Benchmark for KSbF4 (Pmmn)

Volume. In the lab it is 17.79 Å³/atom (diffraction) and 17.86 Å³/atom (diffraction). Calculations give 17.65 Å³/atom with r2SCAN meta-GGA.